Within DFT-LDA, the neutral germanium vacancy (V_Ge) (5-fold site) in Be2CaGe2 in P4/nmm (30-atom simulation cell) is found to have a DOS within ~0.4 eV of E_F of 0.160 states/eV per atom.
Gold replacing rhodium (Au_Rh) in RhZr2 in I4/mcm (on 1 of 8 sublattice sites) was studied in DFT (r2SCAN), where its DOS within ~0.4 eV of E_F equals 1.180 states/eV per atom.
The (100) surface of TiSe in Pnma (12.8 Å film) was studied in DFT (PBEsol) (remark: doubtful: the cells may differ in a second way, such as a distortion that only some of them made, so their differences needn't come from the stated change), where its surface formation energy equals 1.8 J m⁻².
the (110) zinc blende GaP surface (11.7 Å thin film) was studied in DFT (PBE), where its EA equals 4.1 eV. In the lab, it shows an electron affinity of 3.74 eV ((110) face, photoemission ionisation energy less the band gap).